DFT results

ordered Mg₀.₂₅Cd₀.₅Zn₀.₂₅Te in I4̄, (001) in-plane biaxial strain of +1% by PET-OMat-S (machine-learned potential) -> elastic strain energy 0.824 meV per atom, average in-plane stress (tensile positive) 0.394 GPa
MoSSe, freestanding sheet by PBEsol -> valence band maximum below the vacuum level 5.62 eV
ordered Ge₀.₇₅Si₀.₂₅ in P3̄m1, +1.6% [0001] uniaxial strain by Tersoff (force field) -> softest optical mode frequency at q = 0 (negative if unstable) 79.33 1/cm
ordered Hf₀.₅Ti₀.₅Si₀.₅Ge₀.₅ in Pm by PET-OMAD-S (machine-learned potential) -> average volume per atom 16.4 Å³ per atom
Cd₄S₅TeZn₂ in P3m1 by PBE -> elastic constant C33 94.12 GPa, elastic constant C44 16.68 GPa
rhombohedral BaO₃Ti, (0001) in-plane biaxial strain of +2% by PBE (remark: without LO-TO splitting) -> maximum zone-center phonon frequency (no LO-TO splitting) 542 1/cm; vs lab value: unstrained BaO3Ti (R3m): highest zone-centre phonon 522 cm⁻¹ (single crystal, Raman scattering)
GeO₈TiZr₂ in Cm, (010) in-plane biaxial strain of -1.2% by r2SCAN -> elastic strain energy 4.355 meV per atom, average in-plane stress (tensile positive) -4.238 GPa
Si₆TaVZr in P2, +0.75% [010] uniaxial strain by r2SCAN -> a 4.745 angstrom, b-axis length 6.629 angstrom, lattice constant c 4.789 angstrom, mass density 6.215 g cm⁻³, average nearest-neighbor distance 2.552 angstrom, minimum distance from V to its nearest neighbors 2.530 angstrom